Computed values

LDA run on YScInN3 in P3m1, -3% uniaxial strain along [0001] finished: relative permittivity ε_r (electronic contribution, averaged over directions) = 9.385, n_avg (long-wavelength limit, mean over directions) = 3.063, signed birefringence (n_ε − n_ω) = -0.119
PBE run on rutile germanium dioxide in No. 136, +2% biaxial strain in the (001) plane, other dimensions held (remark: doubtful) finished: relative permittivity ε_r (electronic contribution, averaged over directions) = 4.790, n_avg (long-wavelength limit, mean over directions) = 2.189; vs observed: unstrained GeO2 (P42/mnm): electronic permittivity 4.1 (in the basal plane); unstrained GeO2 (tetragonal, rutile, P42/mnm): refractive index 2.05
PBEsol run on tetragonal strontium titanate in No. 140 finished: relative permittivity ε_r (electronic contribution, averaged over directions) = 6.370, n_avg (long-wavelength limit, mean over directions) = 2.524; vs observed: SrTiO3 (Pm-3m): electronic permittivity 6.2 (square of refractive index), refractive index 2.402 (at 600 nm, minimum deviation in a prism)
r2SCAN run on wurtzite BeTe in P63mc, -2.25% biaxial strain in the (0001) plane, other dimensions held finished: relative permittivity ε_r (electronic contribution, averaged over directions) = 7.006; vs observed: unstrained BeTe (F-43m): electronic permittivity 6.9
PBE run on trigonal Zn3S2Se in No. 156, +2.4% biaxial strain in the (11-20) plane (remark: doubtful) finished: relative permittivity ε_r (electronic contribution, averaged over directions) = 6.491, n_avg (long-wavelength limit, mean over directions) = 2.548
PBE run on CaMg2Sb2 in P-3m1, +2.4% uniaxial strain along [1-100] (remark: doubtful) finished: relative permittivity ε_r (electronic contribution, averaged over directions) = 10.76, n_avg (long-wavelength limit, mean over directions) = 3.280
r2SCAN run on tetragonal LaSc2S4Br in No. 123, +4.5% shear strain between [001] and [100] (remark: doubtful) finished: relative permittivity ε_r (electronic contribution, averaged over directions) = 5.314, n_avg (long-wavelength limit, mean over directions) = 2.305
PBEsol run on hexagonal Mg2LaTe3F in No. 187, +2.4% biaxial strain in the (0001) plane (remark: doubtful) finished: relative permittivity ε_r (electronic contribution, averaged over directions) = 8.639
r2SCAN run on rhombohedral CuAlTi2O6 in No. 146, -2.25% biaxial strain in the (0001) plane (remark: doubtful) finished: relative permittivity ε_r (electronic contribution, averaged over directions) = 8.674, n_avg (long-wavelength limit, mean over directions) = 2.945
PBE run on cubic hafnium silicate in No. 216 finished: relative permittivity ε_r (electronic contribution, averaged over directions) = 2.219; vs observed: HfSiO4 (phase not stated): electronic permittivity 3.8
LDA run on zinc-blende GaN in F-43m finished: relative permittivity ε_r (electronic contribution, averaged over directions) = 6.155; vs observed: electronic permittivity 5.35 (zinc blende, single crystal, 300 K)
LDA run on trigonal InScAl2N4 in No. 156, at 9 GPa finished: relative permittivity ε_r (electronic contribution, averaged over directions) = 5.785
LDA run on alpha-MgH2 in P42/mnm finished: relative permittivity ε_r (electronic contribution, averaged over directions) = 4.209, n_avg (long-wavelength limit, mean over directions) = 2.052, signed birefringence (n_ε − n_ω) = 0.009; vs observed: refractive index 1.96 (alpha, rutile type, at 589.3 nm, along c, optical measurement)
PBEsol run on SnGeO4 in Cmmm, +1% biaxial strain in the (001) plane (remark: doubtful) finished: relative permittivity ε_r (electronic contribution, averaged over directions) = 4.710
PBEsol run on tetragonal zinc indium selenide in No. 82 (remark: doubtful) finished: relative permittivity ε_r (electronic contribution, averaged over directions) = 8.287, n_avg (long-wavelength limit, mean over directions) = 2.879; vs observed: ZnIn2Se4 (I-4): electronic permittivity 6.84 (film, nanostructure, transmittance and reflectance)
PBE run on cubic barium titanate in No. 221 finished: relative permittivity ε_r (electronic contribution, averaged over directions) = 6.783, n_avg (long-wavelength limit, mean over directions) = 2.604, signed birefringence (n_ε − n_ω) = 0.000; vs observed: refractive index 2.4 (cubic perovskite, single crystal); BaTiO3 (P4mm): electronic permittivity 5.76 (approximate, square of visible refractive index 2.4); BaTiO3 (phase not stated): size of the birefringence 0.056 (single crystal, at 546 nm, flux-grown, ferroelectric phase)
PBE run on trigonal Sc2GaN3 in No. 164 finished: relative permittivity ε_r (electronic contribution, averaged over directions) = 9.602, n_avg (long-wavelength limit, mean over directions) = 3.099
PBE run on monoclinic GeSi3O8 in No. 12, +1% biaxial strain in the (100) plane finished: relative permittivity ε_r (electronic contribution, averaged over directions) = 3.701, n_avg (long-wavelength limit, mean over directions) = 1.924
PBEsol run on wurtzite aluminum antimonide in No. 186, +1% biaxial strain in the (11-20) plane (remark: doubtful) finished: relative permittivity ε_r (electronic contribution, averaged over directions) = 11.83; vs observed: unstrained AlSb (cubic, F-43m): electronic permittivity 10.2
PBEsol run on tetragonal Al4P3As in No. 121, +1% biaxial strain in the (001) plane (remark: doubtful) finished: relative permittivity ε_r (electronic contribution, averaged over directions) = 8.649, n_avg (long-wavelength limit, mean over directions) = 2.941
PBE run on hawleyite (cadmium sulfide), at 8 GPa (remark: doubtful) finished: relative permittivity ε_r (electronic contribution, averaged over directions) = 6.079, n_avg (long-wavelength limit, mean over directions) = 2.466; vs observed: CdS (hawleyite, F-43m) at ambient pressure: refractive index 2.5 (at 589 nm); CdS (zincblende, F-43m) at ambient pressure: electronic permittivity 5.27
PBE run on GaBP2 in P3m1 (remark: doubtful) finished: relative permittivity ε_r (electronic contribution, averaged over directions) = 10.29, n_avg (long-wavelength limit, mean over directions) = 3.208
r²SCAN+D3(BJ) run on cubic silicon nitride in No. 227, on the lattice of Ge3N4 finished: relative permittivity ε_r (electronic contribution, averaged over directions) = 5.641, n_avg (long-wavelength limit, mean over directions) = 2.375, signed birefringence (n_ε − n_ω) = 0.000; vs observed: unstrained Si3N4 (amorphous): electronic permittivity 4.2, refractive index 2.02 (at 633 nm)
PBE+D3 run on rock-salt strontium telluride in No. 225 finished: relative permittivity ε_r (electronic contribution, averaged over directions) = 6.125, n_avg (long-wavelength limit, mean over directions) = 2.475, signed birefringence (n_ε − n_ω) = 0.000; vs observed: refractive index 2.46 (at 535 nm)
PBE run on trigonal CdHgZn2S4 in No. 156, at 2 GPa (remark: doubtful) finished: relative permittivity ε_r (electronic contribution, averaged over directions) = 7.039, n_avg (long-wavelength limit, mean over directions) = 2.653
PBE run on B3 aluminum phosphide, +2% biaxial strain in the (111) plane finished: relative permittivity ε_r (electronic contribution, averaged over directions) = 8.206, n_avg (long-wavelength limit, mean over directions) = 2.865, signed birefringence (n_ε − n_ω) = -0.035; vs observed: unstrained AlP (cubic, F-43m): electronic permittivity 7.6; unstrained AlP (zincblende, F-43m): refractive index 3 (298 K)
PBE run on wurtzite zinc selenide in No. 186 finished: relative permittivity ε_r (electronic contribution, averaged over directions) = 7.086; vs observed: ZnSe (F-43m): electronic permittivity 5.7
PBEsol run on rock-salt PbTe in Fm-3m, +0.5% biaxial strain in the (001) plane (remark: doubtful) finished: relative permittivity ε_r (electronic contribution, averaged over directions) = 29.82, n_avg (long-wavelength limit, mean over directions) = 5.460; vs observed: unstrained PbTe (NaCl type, Fm-3m): electronic permittivity 32.8 (300 K); unstrained PbTe (rock salt, Fm-3m): refractive index 5.7 (300 K)
PBEsol run on α-CsCl in Pm-3m, at 2 GPa finished: relative permittivity ε_r (electronic contribution, averaged over directions) = 3.156, n_avg (long-wavelength limit, mean over directions) = 1.776, signed birefringence (n_ε − n_ω) = 0.000; vs observed: CsCl (Pm-3m) at ambient pressure: electronic permittivity 2.6, refractive index 1.6418 (at 589 nm)
PBEsol run on Al5P4As in Imm2, -3% uniaxial strain along [100] (remark: doubtful) finished: relative permittivity ε_r (electronic contribution, averaged over directions) = 8.586, n_avg (long-wavelength limit, mean over directions) = 2.930
PBE+D3(BJ) run on orthorhombic SrPbAsBr in No. 25 (remark: doubtful) finished: relative permittivity ε_r (electronic contribution, averaged over directions) = 6.160, n_avg (long-wavelength limit, mean over directions) = 2.482
PBEsol run on tetragonal hafnium titanate in No. 119, at 10 GPa finished: relative permittivity ε_r (electronic contribution, averaged over directions) = 5.408, n_avg (long-wavelength limit, mean over directions) = 2.325, signed birefringence (n_ε − n_ω) = -0.157; vs observed: HfTiO4 (orthorhombic, Pbcn): refractive index 2.2 (film, at 550 nm, annealed, XPS Hf:Ti 0.38:0.62)